First-principles data

| Formula | Space group | System | Method | Remark | Volume [A^3/atom] | lab value |
|---|---|---|---|---|---|---|
| Au2HgSiS3Te | Cm | +1.5% biaxial strain in the (001) plane | SCAN+rVV10 | - | 24.1 | - |
| Pb3SnSeTe3 | P4/mmm | +1% biaxial strain in the (001) plane | GFN1-xTB (tight binding) | - | 28.5 | - |
| cubic Cu3Hf | Pm-3m | - | optB88-vdW | - | 14.6 | - |
| Ca2RuGaN | P4/mmm | - | PET-OMat-S (machine-learned potential) | - | 19.0 | - |
| NiSn2 | I4/mcm | - | HSE12s | - | 18.6 | - |
| tetragonal ZnBeS2 | P-4m2 | under biaxial strain of +1.5% in the (001) plane | DFT (r2SCAN) | - | 17.2 | - |
| BaIrPdO6 | P312 | -1.6% biaxial strain in the (0001) plane | hybrid DFT (HSE06) | - | 14.8 | - |
| rhombohedral ordered Cd0.2Zn0.8S0.6Te0.4 | R3m | - | MACE-MPA-0 (machine-learned potential) | - | 25.1 | - |
| cubic GaFe2Mn | Fm-3m | - | SevenNet-l3i5 (machine-learned potential) | not the ground state | 11.7 | - |
| cubic Zn4AgZr | F-43m | - | hybrid DFT (HSE06) | - | 16.4 | - |
| Sb4AlN5 | I-4m2 | - | DFT (PBEsol) | - | 16.3 | - |
| tetragonal NiRu2W | P4/mmm | +2% [001] uniaxial strain | optB86b-vdW | - | 13.4 | - |
| hexagonal RbBC | P6_3/mmc | - | DFT-LDA | - | 12.3 | - |
| trigonal ordered W0.75Mo0.25S0.75Se1.25 | P3m1 | pressurized to 4.5 GPa | r2SCAN+D3(BJ) | - | 18.2 | - |
| Mg2GeO4 | Imma | at 4 GPa | DFT (r2SCAN) | - | 10.0 | Mg2GeO4 (Fd-3m) at ambient pressure: volume 10.01 Å³/atom (diffraction) |
| trigonal Mo2V3TiC3 | P3m1 | - | DFT (r2SCAN) | - | 11.7 | - |
| orthorhombic hafnium(IV) sulfide | Pca2_1 | - | DFT (r2SCAN) | - | 19.8 | - |
| cubic PdLi2H6 | Fm-3m | - | DFT (PBEsol) | - | 7.8 | - |
| Ca2ScC3 | Immm | - | DFT-LDA | - | 15.5 | - |
| SrBiAsO6 | P312 | - | SG4 | - | 14.3 | - |
| cubic InPtRhMn | F-43m | - | PET-OMat-S (machine-learned potential) | - | 16.1 | - |
| Pb2Zn3Se4Te | R3m | - | DFT (r2SCAN) | - | 29.0 | - |
| hexagonal Al5Ru | P-62m | - | optB88-vdW | - | 15.1 | - |
| Ga2AlP2As | P-3m1 | - | DFT (PBEsol) | - | 17.1 | - |
| hexagonal titanium(IV) telluride | P6_3mc | under biaxial strain of +4.5% in the (0001) plane | r2SCAN+D3(BJ) | - | 29.1 | unstrained TiTe2 (P-3m1): volume 26.76 Å³/atom (diffraction) |
| rhombohedral ordered InP0.75Sb0.25 | R3m | - | optPBE-vdW | - | 29.2 | - |
| tetragonal In3IrLa | I4mm | - | N12 | - | 23.9 | - |
| orthorhombic caesium lead chloride | Cmcm | - | r2SCAN+SOC | - | 34.1 | CsPbCl3 (Pm-3m): volume 35.22 Å³/atom (diffraction) |
| tetragonal CoMnSe2 | P-4m2 | - | optB86b-vdW | doubtful | 18.8 | - |
| CuAlS2 | P-4m2 | at 3 GPa | AM05 | - | 17.8 | CuAlS2 (I-42d) at ambient pressure: volume 18.57 Å³/atom (diffraction) |
| monoclinic Al2Ni | P2_1/m | - | DFT-LDA | - | 12.7 | - |
| monoclinic N2S3O | Cc | pressurized to 4 GPa | rVV10 | - | 15.5 | - |